First-principles data

MgAl2Te4 (Aem2), (110) slab
functional: r2SCAN+rVV10
surface energy: 0.55 J/m²

KSc5Hf2Se12 (C2/m)
functional: r2SCAN+rVV10
density: 4.86 g/cm³
energy above competing phases: 5 meV/atom
cohesive energy: 5.22 eV/atom

NdErNi (Cmcm), (010) slab, without spin polarization
functional: r²SCAN
work function: 2.51 eV

Ca2SnTe3 (I4/mmm), (001) surface
functional: r²SCAN
surface energy: 0.28 J/m²

CuMnTeO6 (P42nm)
functional: r2SCAN+U
formation energy: -1.30 eV per atom

YAl(BO3)2 (R-3)
functional: an estimate of Ce³⁺'s light (r2SCAN+U ΔSCF and a learned potential's force constants, scaled to measurement)
estimated energy of Ce³⁺'s 5d-4f emission: 3.60 eV

Zr3Pt (Pm-3n)
functional: r²SCAN
formation energy: -0.60 eV per atom

TlZr2S4 (P21/m), compare: mixture
functional: RPBE
volume in RPBE: 27.50 Å³ per atom
formation energy in RPBE: -1.355 eV per atom

HgAs2 (P-3m1)
functional: HSE
computed band gap: 0.38 eV

Ra3Pb2O3 (P4/nmm), (001) surface
functional: r²SCAN
remark: on the first side of (001), with the saddle 0.02 eV below the gas
barrier to splitting gaseous H2 in r2SCAN: 0 eV

Rh6In3BiS4 (P2/m)
functional: HSE
volume: 17.9 Å³ per atom

MgCd2O3 (Cmc21)
functional: r²SCAN
volume: 14.6 Å³ per atom

Ba2LaSbO6 (C2/m)
functional: r²SCAN
volume: 16.2 Å³ per atom

InSbO4 (I41md), (100) slab
functional: learned potential, on a structure that it relaxed and DFT didn't
adsorption energy of H by a learned potential, on a structure that it relaxed and DFT didn't: -1.45 eV

Re2Al (I4/mmm)
functional: r²SCAN
shear modulus: 154 GPa
Young's modulus: 390 GPa

Lu7InCr12O48 (C2)
functional: r²SCAN
formation energy: -2.35 eV per atom

NiP (Pbca), (001) surface, no spin
functional: r²SCAN
work function: 5.19 eV

Cs3Cu3Mg2ZnTe6 (Imm2)
functional: r²SCAN
density: 5.20 g/cm³
energy above competing phases: 19 meV/atom
cohesive energy: 2.97 eV/atom

RuIr3 (R-3m)
functional: r²SCAN
shear modulus: 242 GPa
Young's modulus: 597 GPa

MgZn2BeO4 (I-42m)
functional: evGW0
computed band gap: 5.18 eV

Sc4In2N3 (P-3m1)
functional: r²SCAN
volume: 15.3 Å³ per atom

Sr2Ir (I4/mcm)
functional: GGA-PBEsol
density: 7.10 g/cm³
energy above competing phases: 117 meV/atom
states at Fermi level: 0.49 per eV per atom

TlAgMg3Te5 (P1), neutral Ag vacancy (VAg), μ_Ag at the Ag-rich limit
functional: r2SCAN+rVV10
formation energy: 1.13 eV

SnS (P213), without spin polarization
functional: r2SCAN+rVV10
volume: 26.6 Å³ per atom
lab value: SnS (Pnma): volume 24.31 Å³/atom (diffraction)